Task: estimate the HSEsol result for an ultrathin sheet of β-InSe (P6₃/mmc) (2 layers).
Answer: IP 6.17 eV

Task: estimate the PBE+rVV10L result for an ultrathin sheet of 2H-WTe₂ (2 layers).
Answer: IP 4.70 eV

Q: What does PBEsol give for the (110) facet of sodium lanthanum sulfide (NaLaS₂) (I4₁/amd) (4.1 Å film)?
A: The E_vac − E_CBM is 2.05 eV.

Q: What does RPBE give for the (110) facet of Hf₂PtCu intermetallic (P4/mmm) (4.7 Å film) (remark: doubtful: it includes the strain energy of another functional's geometry)?
A: The surface energy γ is 1.49 J m⁻².

Q: What does PBE give for Li₃AgCl₃Br(100) (I4mm) (10.3 Å film)?
A: The surface energy γ is 0.12 J m⁻².

Task: estimate the PBEsol result for the (010) facet of sinoite (Si₂N₂O) (5.5 Å film).
Answer: E_vac − E_CBM 3.77 eV

Q: What does PBEsol give for Ta₃CN₂(010) (Ama2) (9.0 Å film)?
A: The density of states N(E) averaged over approximately E_F ± 0.2 eV is 0.476 states/eV per atom.

Task: estimate the PBE0@PBE result for the (010) surface of Li2AgBr3 (C2/m) (12.0 Å film).
Answer: theoretical direct gap E_g,dir 4.761 eV

Task: estimate the PBE result for Br substituting for Se (site 1 of 4) in W3MoSe8 (Pmm2) (1 in 16) (remark: doubtful).
Answer: M_tot per cell 0.006 μB and highest spin moment of any atom 0.002 μB

Q: What does WC give for the (100) facet of barium cadmium arsenide (Ba₂CdAs₂) (Cmc2₁) (6.8 Å film) (remark: doubtful: it includes the strain energy of another functional's geometry)?
A: The surface energy γ is 0.81 J m⁻².

Measurements on Ge (P63/mmc) find a = 3.986, c = 6.577 Å (nanostructure, synchrotron X-ray diffraction). Measurements on Ge (cubic, Fd-3m) find a density of 5.323 g/cm³ (298 K).
Q: What does PBEsol give for hexagonal-diamond Ge (P63/mmc)?
A: The unit-cell parameter a is 3.998 angstrom, the c-axis lattice parameter is 6.594 angstrom, the crystal density is 5.286 g/cm^3, the average nearest-neighbour interatomic distance is 2.453 angstrom and the d_min (non-H atoms only) is 2.453 angstrom.

Q: What does rev-vdW-DF2 give for a sheet of CrNbSe4 (Pmn21) (2 layers)?
A: The magnetization M is 0.41 Bohr magnetons per atom.

Task: estimate the LAK result for Mn substituting for Mg (next to 2 Se and 2 Te) in Mg3SeTe2 (I-4m2) (6.67% Mn).
Answer: M_tot per cell 5 μB and highest spin moment of any atom 4.416 μB

Q: What does LDA give for Zr₄TaNbW₂C₈ (P-1) (remark: doubtful: it includes the strain energy of another functional's geometry)?
A: The formation energy is -0.69 eV per atom.

Q: What does PBE give for Hᵢ× in ordered Ge₀.₉Si₀.₁ (Cm) (30-atom cell)?
A: The theoretical E_LUMO − E_HOMO is 0.000 eV and the theoretical widest DOS gap near the Fermi level E_F is 0.270 eV.

Q: What does PBEsol give for N_{O} (site 3 of 3) in hafnium tin oxide (HfSn₃O₈) (C222) (4.17% N)?
A: The M_tot per cell is 1 μB and the highest spin moment of any atom is 0.681 μB.

Q: What does LDA give for rocksalt SrO(110) (3.6 Å film)?
A: The IP is 3.49 eV.

Task: estimate the PBE result for ordered Sn₀.₅Ge₀.₅(100) (Fmmm) (5.5 Å film) (remark: doubtful).
Answer: density of states N(E) averaged over approximately E_F ± 0.2 eV 0.461 states/eV per atom

Q: What does PBEsol give for Zn substituting for Al in GaAlN2 (C222) (under -1.5% of biaxial strain in the (110) plane ({100} on the underlying cubic axes), 1 in 8)?
A: The unit-cell parameter a is 4.377 angstrom, the lattice parameter b is 4.542 angstrom, the c-axis lattice parameter is 4.356 angstrom, the mean dopant–neighbour distance over the 4 closest atoms is 1.990 angstrom and the volume change per atom is 0.626 %.

Q: What does PBE+D3(BJ) give for an ultrathin sheet of Janus PtSSe (2 layers) (remark: doubtful)?
A: The E_vac − E_CBM is 5.32 eV.

Q: What does PBE give for a (001) surface slab of Au (about 10 Å thick, with Pt for the outermost Au) (remark: doubtful)?
A: The density of states N(E) averaged over approximately E_F ± 0.2 eV is 0.937 states/eV per atom.

Q: What does PBE+D3(BJ) give for a neutral Te vacancy (site 1 of 4) in HfSTe (P3m1) (36-atom cell)?
A: The density of states N(E) averaged over approximately E_F ± 0.4 eV is 0.306 states/eV per atom.

Task: estimate the PBEsol result for the (010) surface of AuCu3Sn4 (C2/m) (6.3 Å film).
Answer: density of states N(E) averaged over approximately E_F ± 0.2 eV 0.500 states/eV per atom

Task: estimate the LDA result for a (001) surface slab of strontium sulfide (SrS) (about 9 Å thick, with Pb for the outermost Sr).
Answer: average nearest-neighbour interatomic distance 2.843 angstrom, z_max − z_min of the atomic positions 5.747 angstrom and nearest-neighbour distance from a substitution site to the rest of the slab 2.811 angstrom